We ran WC on 6H-SiC (initial structure: P63mc) (remark: doubtful: it includes the strain energy of another functional's geometry) and found that its relative energy vs. the P3m1 polymorph is -0.25 meV/atom. When MnO2 (P42/mnm) at ambient pressure is measured, the band gap is 0.26 eV (powder). When MnO2 (P42nm) (at 12 GPa) is calculated with HSE06, the computed band gap Eg is 2.47 eV. We ran PBE on AgIn (P3m1) (+1.6% uniaxial strain along [0001], other dimensions held) (remark: doubtful) and found that its average DOS within approximately ±0.2 eV of the Fermi level is 0.337 states/eV per atom. When inverse perovskite LiSrH3 (Pm-3m) is calculated with LAK, the computed band gap Eg is 2.65 eV. We ran PBE on ZrOHCl (Pmm2, no. 25) ((001) biaxial strain, ε = +1.6%) and found that its unit-cell parameter a is 3.139 Å, its b is 3.379 Å, its lattice constant c is 5.536 Å, its ρ is 4.063 g/cm^3, its mean nearest-neighbor separation is 1.711 Å and its out-of-plane strain ε⊥ for the (001) orientation is -0.732 %. When Ni2PtFe9 (P4/mmm, no. 123) is calculated with EAM (force field) (remark: doubtful: it relaxed to a cell whose proportions differ from the given one's by over 8%; without LO-TO splitting), the highest Γ-point phonon frequency is 317 cm-1. When WCrAgS4 (P2/m, no. 10) is calculated with MACE-MPA-0 (machine-learned potential) (remark: without LO-TO splitting), the highest Γ-point phonon frequency is 356 cm-1. When Pb2SnTiO6 (P4mm) (-3% biaxial strain in the (001) plane) is calculated with PET-OMat-S (machine-learned potential), the volume is 14.7 Å³/atom. When MoW2O9 (Cmmm, no. 65) is calculated with PBEsol, the computed band gap Eg is 0.24 eV. We ran PBE on MgCaAsBr (Pmm2, no. 25) (at p = 2 GPa) and found that its ρ is 3.719 g/cm^3, its mean nearest-neighbor separation is 2.743 Å, its shortest bond length from Ca to its first coordination sphere is 2.743 Å, its longest center-to-vertex distance in the Ca coordination polyhedron is 2.987 Å and its volume change is -26.99 %. We ran PET-OMat-S (machine-learned potential) on SnGe2O6 (C2, no. 5) ((001) biaxial strain, ε = -1.2%) and found that its elastic strain energy is 0.771 meV/atom and its half-trace of the in-plane stress tensor (compression negative) is -0.655 GPa. When PtWTa2Si4 (Pm, no. 6) (uniaxial strain ε = -1.5% along [010]) is calculated with PET-OMAD-S (machine-learned potential), the volume is 14.8 Å³/atom. When InGaAsSb (Pmm2) is calculated with PBEsol (remark: without LO-TO splitting), the highest Γ-point phonon frequency is 227 cm-1. We ran PBEsol on In2BSb3 (P-3m1, no. 164) and found that its average DOS within approximately ±0.2 eV of the Fermi level is 0.441 states/eV per atom. We ran PBE+D3(BJ) on Zn4MgSSe4 (Imm2, no. 44) and found that its enthalpy of formation is -0.81 eV per atom. When MnGaSe2I (P2/m) is calculated with HSE06, the max. atomic spin moment ms is 4.479 μB. We ran PBEsol on ZnMgO2 (R-3m, no. 166) and found that its unit-cell parameter a is 3.007 Å, its lattice constant c is 14.62 Å, its ρ is 5.295 g/cm^3, its mean nearest-neighbor separation is 2.111 Å, its shortest bond length from Zn to its first coordination sphere is 2.141 Å and its longest center-to-vertex distance in the Zn coordination polyhedron is 2.141 Å. We ran PBEsol on an atomically thin sheet of Sb2SeTe2 (uniaxially strained by -0.5% along a shortest lattice vector) and found that its elastic strain energy is 0.142 meV/atom and its σ2D (uniaxial, tensile positive) is -0.283 N/m. We ran MACE-MPA-0 (machine-learned potential) on Al6CuIr (P-6m2, no. 187) (at p = 7.5 GPa) and found that its volume is 14.6 Å³/atom. We ran PBEsol on NiAs-type CrTe (P63/mmc) (spins alternating (10-10) planes) and found that its ρ is 7.027 g/cm^3 and its mean nearest-neighbor separation is 2.768 Å. When Ru3PtTiSi5 (P4mm) is calculated with PBE, the volume is 13.5 Å³/atom. When HfMnO2Br2 (Pmm2, no. 25) (uniaxial strain ε = +1.2% along [010]) is calculated with vdW-DF-C09, the max. atomic spin moment ms is 4.483 μB. When MnFeB2 (P21/m) is calculated with MACE-MPA-0 (machine-learned potential), the min. optical phonon freq. at Γ (imag. as negative) is 189.6 cm-1. When Ti2SrBaO6 (I4mm, no. 107) ((001) biaxial strain, ε = +2.4%) is calculated with r2SCAN (remark: doubtful), the hole eff. mass (directional harmonic avg.) is 1.198 mₑ.